Computed values

HSE06+D3(BJ) gives YGaTe3 (space group Cmc21) a calculated minimum direct band gap of 0.977 eV, a hole conductivity effective mass (directional harmonic mean) of 0.312 m_0, a G_VRH of 14.86 GPa, a VRH Young's modulus of 38.55 GPa and a Poisson's ratio νH in the Hill approximation of 0.297. HSE06 predicts that Pd2HfP2 (space group P-3m1) has an electronic density of states near the Fermi level (within about 0.2 eV) of 0.371 states/eV per atom, a G_VRH of 51.11 GPa, a VRH Young's modulus of 138.7 GPa, an elastic constant C11 of 248.1 GPa, an elastic constant C12 of 133.0 GPa and an elastic constant C13 of 116.3 GPa. PBEsol predicts that AuCs3I2 (space group I4/mmm) (in the Rb3AuI2 lattice) has an average electronic part of the relative permittivity of 3.502, a static refractive index n(0) averaged over directions of 1.871 and a Δn (ne − no) of -0.002. LDA predicts that ZnCdMgO3 (space group P6_3mc) has a mean atomic volume of 12.8 Å3/atom. PBEsol gives MoHf2VC4 (space group Pmmm) an enthalpy of formation of -0.52 eV atom⁻¹. SevenNet-0 (machine-learned potential) predicts that CaOsO4 (space group I41/a) has a K0 of 78 GPa. vdW-DF2 predicts that GeSi4C4Sn (space group I-4) (+0.75% [001] uniaxial strain) has a calculated minimum direct band gap of 1.558 eV. HSE06 predicts that PbBaF4 (space group P4/mmm) has a CBM effective mass of 0.52 m_0. r2SCAN gives TiZrGe2O8 (space group Immm) (at 2.5 gigapascals) a lowest ω_opt(Γ) (< 0 if imaginary) of 64.62 1/cm. AM05 predicts that TiHgCu2S4 (space group I-42m) has a mean atomic volume of 20.0 Å3/atom. GLLB-SC predicts that Zn5HgS4Se2 (space group P3m1) has a calculated minimum direct band gap of 1.859 eV. HISS predicts that Ir2Rh2Cu (space group Cm) (at 10 GPa) has a mean atomic volume of 12.9 Å3/atom. r2SCAN predicts that ZnCu2SiSe2Te2 (space group Fmm2) (+1% [001] uniaxial strain) (remark: without LO-TO splitting) has a highest Γ-point phonon frequency of 371 1/cm. r2SCAN predicts that BaAu (space group R-3m) (on the lattice of BaIr) has a basal-plane Drude plasma energy ħω_p of 1.575 eV, a ρ × λ (directional average) of 47.69 10⁻¹⁶ Ω m², a (ρλ)_ab of 57.42 10⁻¹⁶ Ω m² and a c-axis resistivity scaling figure of merit (ρ0λ) of 35.62 10⁻¹⁶ Ω m². LDA gives Cu2V3 (space group I4/mmm) an electronic density of states near the Fermi level (within about 0.2 eV) of 0.715 states/eV per atom. HSE06 predicts that GaHf2P (space group Cmcm) (remark: without LO-TO splitting) has a highest Γ-point phonon frequency of 413 1/cm. HISS gives Sn2HfS3Se3 (space group R3) (in the TiSn2S3Se3 lattice) a calculated energy band gap of 1.39 eV. PET-OMAD-S (machine-learned potential) predicts that FeSi-type AlPt has a mean atomic volume of 14.4 Å3/atom. r2SCAN gives c-In2O3 (+3% isotropic strain within the (111) plane) a unit-cell parameter a of 10.27 Å, a density of 6.826 g/cm^3, a mean nearest-neighbour distance of 2.150 Å, a shortest O–neighbor distance in the first coordination shell of 2.112 Å, a maximum distance from O to its first-shell neighbors of 2.274 Å and an out-of-plane strain ε⊥ for the (111) orientation of -2.812 %. Measurements on unstrained In2O3 (cubic bixbyite, Ia-3) find a = 10.117 Å. Measurements on unstrained In2O3 (cubic, Ia-3) find a density of 7.18 g/cm³ (298 K). r2SCAN predicts that AlGaNAs (space group P-4m2) has an enthalpy of formation of -0.46 eV atom⁻¹. Stillinger-Weber (force field) gives Zn5S4Te (space group I-4m2) an elastic constant C44 of 23.93 GPa, a Poisson's ratio νH in the Hill approximation of 0.363, a vL (polycrystal) of 5.266 km/s, a transverse sound velocity vt of the polycrystalline aggregate of 2.444 km/s and a θD^el of 293.9 K. LDA gives AlCuRhTi (space group F-43m) an electronic density of states near the Fermi level (within about 0.2 eV) of 0.819 states/eV per atom and an average electron speed at the Fermi level of 2.792 10⁵ m/s. Stillinger-Weber (force field) gives ZnHgCd4Te6 (space group P3m1) a mean atomic volume of 32.9 Å3/atom. PBEsol gives BiIn2Ni3 (space group P-6m2) a G_VRH of 47.34 GPa, a VRH Young's modulus of 124.7 GPa, an elastic constant C11 of 179.7 GPa, an elastic constant C12 of 96.60 GPa, an elastic constant C13 of 66.89 GPa and an elastic constant C33 of 205.2 GPa.